Computed values

monoclinic BaTe4O9 [C2/c, monoclinic] by HSE06, corrected for spin-orbit coupling -> computed direct band gap 4.46 eV
trigonal SrBi2O6 [P-31m, trigonal] by vdW-DF2 -> heat of formation -1.5 eV per atom
wurtzite-stannite CZSiS, on the r2SCAN structure by DD-r2SCANH with spin-orbit coupling -> computed direct band gap 2.87 eV; vs expt.: smallest direct gap 3.32 eV (wurtz-stannite, 300 K)
chalcopyrite copper iron disulfide, on the r2SCAN structure by HSE06 hybrid DFT -> computed direct band gap 1.71 eV; vs expt.: CuFeS2 (I-42d): smallest direct gap 0.76 eV (film, spectroscopic ellipsometry)
rhombohedral rubidium chlorate (RbClO3) [R3m, rhombohedral] by r2SCAN0 (remark: without LO-TO splitting) -> highest-frequency Γ mode without LO–TO splitting 1021 1/cm
pyrophanite (MnTiO3) [R-3] by vdW-DF2 -> lattice parameter a 5.218 Å, c lattice constant 14.562 Å; vs expt.: a = 5.155, c = 14.18 Å (pyrophanite, ilmenite type, 298 K, X-ray diffraction)
c-elemental silicon by BEEF-vdW -> longitudinal wave velocity vl 8.80 km s⁻¹, transverse elastic wave velocity 5.34 km s⁻¹, Debye temperature (ΘD) 640 K; vs expt.: longitudinal speed of sound 8.95 km/s (298 K, isotropic average from elastic moduli), transverse speed of sound 5.344 km/s (cubic, 0 K), Debye temperature 645 K (single crystal, 280 K)
spinel tritin tetranitride by r2SCAN meta-GGA -> average volume per atom 13 Å³ per atom
rock salt silver monochloride [Fm-3m, cubic] by HSE06 hybrid DFT -> computed direct band gap 4.43 eV; vs expt.: smallest direct gap 5.1 eV (roughly, at an unstated temperature, from the absorption edge)
monoclinic molybdenum oxide dichloride (MoOCl2) [C2/m, monoclinic] by PBE+U (remark: in its own antiferromagnetic order) -> magnetization M 0.0 Bohr magnetons per atom
α-tricadmium diphosphide by r2SCAN meta-GGA -> c lattice constant 12.315 Å; vs expt.: a = 8.76, c = 12.3 Å (Zn3P2 type)
CsMnBr3 [P63/mmc] by r2SCAN+D4 -> B0 17 GPa
B2 caesium bromide by HSE06 hybrid DFT -> low-frequency dielectric constant 9; vs expt.: static permittivity 6.5 (B2, at 0.97 MHz)
chalcopyrite copper indium ditelluride by revPBE -> elastic modulus C33 54.1 GPa, elastic modulus C44 25.4 GPa, elastic modulus C66 25.9 GPa
rutile-type magnesium dihydride, on the r2SCAN structure by DD-RSH-CAM -> computed direct band gap 7.08 eV
antifluorite dilithium oxide by BEEF-vdW -> average volume per atom 8 Å³ per atom; vs expt.: volume 8.22 Å³/atom (diffraction)